PBEsol with spin–orbit coupling gives BaPt2 (Fd-3m) a plasma frequency of 3.5 eV, an rms electron speed at EF of 0.44 ×10⁶ m/s, a logarithmic average phonon frequency ω_log of 10 meV, an α²F(ω)/ω-weighted RMS phonon energy of 11 meV, an electron-phonon coupling constant λ times mean square phonon energy of 41 meV² and an energy below which phonons contribute 50% of the EPC constant λ of 11 meV.
DFT (r2SCAN) predicts that La₄As₃ (I4̄3d, no. 220) has a plasma frequency of 2.2 eV, an rms electron speed at EF of 0.22 ×10⁶ m/s, a logarithmic average phonon frequency ω_log of 10 meV, an α²F(ω)/ω-weighted RMS phonon energy of 12 meV, an electron-phonon coupling constant λ times mean square phonon energy of 120 meV² and an energy below which phonons contribute 50% of the EPC constant λ of 9.8 meV.
DFT (r2SCAN) gives La3Al (Pm-3m) a plasma frequency of 4.2 eV, an rms electron speed at EF of 0.35 ×10⁶ m/s, a N(EF) for both spins of 1.69 per eV per atom, an electron-phonon coupling strength of 2.90, a transport electron-phonon coupling constant of 2.67 and a phonon energy at which the cumulative transport electron-phonon coupling reaches half its total of 6.2 meV. Experimentally, it has an electron–phonon coupling constant of 0.88 (single crystal, by McMillan's formula, McMillan equation).
DFT (r2SCAN) gives InNi₂Nd (Pmma, no. 51) a ħω_p,a of 3.9 eV, a plasma frequency along the b axis of 4.0 eV and a ħω_p,c of 3.3 eV.
DFT (r2SCAN) predicts that Nb₅Ge (Cmmm, no. 65) has a plasma frequency of 3.7 eV, an rms electron speed at EF of 0.37 ×10⁶ m/s, a logarithmic average phonon frequency ω_log of 16 meV, an α²F(ω)/ω-weighted RMS phonon energy of 19 meV, an electron-phonon coupling constant λ times mean square phonon energy of 200 meV² and an energy below which phonons contribute 50% of the EPC constant λ of 18 meV.
DFT (r2SCAN) predicts that Sn₃AlZr₅ (P6₃/mcm, no. 193) has a ħω_p,a of 1.9 eV and a ħω_p,c of 4.0 eV.
DFT (r2SCAN) predicts that Pt₂ScCa (P4/mmm, no. 123) has a plasma frequency of 6.3 eV, an rms electron speed at EF of 0.81 ×10⁶ m/s, a N(EF) for both spins of 0.44 per eV per atom, an electron-phonon coupling strength of 0.23, a transport electron-phonon coupling constant of 0.26 and a phonon energy at which the cumulative transport electron-phonon coupling reaches half its total of 8.0 meV.
PBEsol with spin–orbit coupling predicts that PtLa₅Se₄ (I4/mmm, no. 139) has a plasma frequency of 3.0 eV, an rms electron speed at EF of 0.43 ×10⁶ m/s, a logarithmic average phonon frequency ω_log of 9.6 meV, an α²F(ω)/ω-weighted RMS phonon energy of 12 meV, an electron-phonon coupling constant λ times mean square phonon energy of 44 meV² and an energy below which phonons contribute 50% of the EPC constant λ of 9.8 meV.
DFT (r2SCAN) predicts that Bi₃Sr (Pm3̄m, no. 221) has a plasma frequency of 6.6 eV, an rms electron speed at EF of 1.10 ×10⁶ m/s, a N(EF) for both spins of 0.44 per eV per atom, an electron-phonon coupling strength of 1.38, a transport electron-phonon coupling constant of 1.58 and a phonon energy at which the cumulative transport electron-phonon coupling reaches half its total of 3.8 meV.
DFT (r2SCAN) gives HoAuIn (P-62m) a plasma frequency of 3.5 eV, an rms electron speed at EF of 0.58 ×10⁶ m/s, a N(EF) for both spins of 0.31 per eV per atom, an electron-phonon coupling strength of 0.31, a transport electron-phonon coupling constant of 0.42 and a phonon energy at which the cumulative transport electron-phonon coupling reaches half its total of 7.3 meV.
PBEsol with spin–orbit coupling gives Hf (P6/mmm) a ħω_p,a of 3.9 eV and a ħω_p,c of 3.5 eV.
DFT (r2SCAN) predicts that Heusler AlZrCu₂ has a plasma frequency of 5.5 eV, an rms electron speed at EF of 0.75 ×10⁶ m/s, a N(EF) for both spins of 0.31 per eV per atom, an electron-phonon coupling strength of 0.38, a transport electron-phonon coupling constant of 0.44 and a phonon energy at which the cumulative transport electron-phonon coupling reaches half its total of 9.8 meV.
PBEsol with spin–orbit coupling gives Ta₂Hf (P6₃/mmc, no. 194) a ħω_p,a of 3.2 eV and a ħω_p,c of 2.4 eV.
DFT (r2SCAN) gives IrZr₂Si₂ (P4/mbm, no. 127) a plasma frequency of 2.3 eV, an rms electron speed at EF of 0.27 ×10⁶ m/s, a N(EF) for both spins of 0.46 per eV per atom, an electron-phonon coupling strength of 0.35, a transport electron-phonon coupling constant of 0.38 and a phonon energy at which the cumulative transport electron-phonon coupling reaches half its total of 18 meV.
DFT (r2SCAN) predicts that Al₃PdY₃Si₂ (P6̄2m, no. 189) has a plasma frequency of 3.1 eV, an rms electron speed at EF of 0.45 ×10⁶ m/s, a logarithmic average phonon frequency ω_log of 21 meV, an α²F(ω)/ω-weighted RMS phonon energy of 25 meV, an electron-phonon coupling constant λ times mean square phonon energy of 280 meV² and an energy below which phonons contribute 50% of the EPC constant λ of 21 meV.
DFT (r2SCAN) gives CuSrBaGeSi₂ (Fmmm, no. 69) a plasma frequency of 1.6 eV, an rms electron speed at EF of 0.42 ×10⁶ m/s, a logarithmic average phonon frequency ω_log of 18 meV, an α²F(ω)/ω-weighted RMS phonon energy of 22 meV, an electron-phonon coupling constant λ times mean square phonon energy of 77 meV² and an energy below which phonons contribute 50% of the EPC constant λ of 22 meV.